Computed values

Li3AlSe3 in P1, No. 1 / r²SCAN+rVV10 / formation energy from the elements: -1.29 eV per atom
ZrRu2SiC in Cmcm, No. 63 / r2SCAN / formation energy from the elements: -0.57 eV per atom
Sc2SiI2 in R-3m / optB86b-vdW / formation energy from the elements: -1.06 eV per atom
Rb2CdSiO4 in C2221, No. 20 / r2SCAN / formation energy from the elements: -2.17 eV per atom
TlCu5Se3 in P42/mnm / r2SCAN / formation energy from the elements: -0.20 eV per atom
AgCuHgI4 in I-4, No. 82 / r2SCAN / formation energy from the elements: -0.31 eV per atom
Zn2ZrTiN4 in Pc, No. 7 / HSE06+D3 / formation energy from the elements: -0.99 eV per atom
lithium nitrate in R-3c, No. 167 / rev-vdW-DF2 / formation energy from the elements: -1.09 eV per atom; vs measured: formation enthalpy -482.9 kJ/mol (298.15 K, National Bureau of Standards evaluation of thermochemical measurements)
rubidium fluorosilicate in P-3m1, No. 164 / r2SCAN / formation energy from the elements: -3.41 eV per atom; vs measured: Rb2SiF6 (Fm-3m): formation enthalpy -2838 kJ/mol, or -3.268 eV/atom (single crystal, 298 K)
Tl2CuGaS3 in Cm, No. 8 / HSE06+D3 / formation energy from the elements: -0.42 eV per atom
Ac2BiBr2 in R-3m, No. 166 / vdW-DF3-opt2 / formation energy from the elements: -1.49 eV per atom
tetrapalladium sulfide in P-421c, No. 114 / r2SCAN / formation energy from the elements: -0.22 eV per atom; vs measured: formation enthalpy -69.036 kJ/mol, or -0.1431 eV/atom (298 K)
ThInPo in I4/mmm, No. 139 / PBEsol / formation energy from the elements: -0.62 eV per atom
Cs4Li3F7 in P321 / r2SCAN / formation energy from the elements: -2.95 eV per atom
sodium orthotantalate in C2/c, No. 15 / r²SCAN+rVV10 / formation energy from the elements: -2.55 eV per atom
Rb2CaMgCl6 in I4/m, No. 87 / r²SCAN+rVV10 / formation energy from the elements: -2.47 eV per atom
La3Ru in Pnma, No. 62 / r2SCAN / formation energy from the elements: -0.25 eV per atom
Ba3AsO in Cmcm, No. 63 / r²SCAN+rVV10 / formation energy from the elements: -1.74 eV per atom
Ge3Si2Te5 in Cm, No. 8 / r²SCAN+D4 / formation energy from the elements: 0.07 eV per atom
InSbO4 in P2/c / r²SCAN+rVV10 / formation energy from the elements: -1.78 eV per atom
arsenic(III) iodide in R-3, No. 148 / HSE06+D3 / formation energy from the elements: -0.18 eV per atom; vs measured: formation enthalpy -58.2 kJ/mol (D0_5, trigonal, 298 K)
LaPd2In in Fm-3m, No. 225 / PBE / formation energy from the elements: -0.71 eV per atom
Ta3BS in Cmcm, No. 63 / r²SCAN+rVV10 / formation energy from the elements: -0.74 eV per atom
RuIr2Zn in I-4m2, No. 119 / r2SCAN / formation energy from the elements: -0.02 eV per atom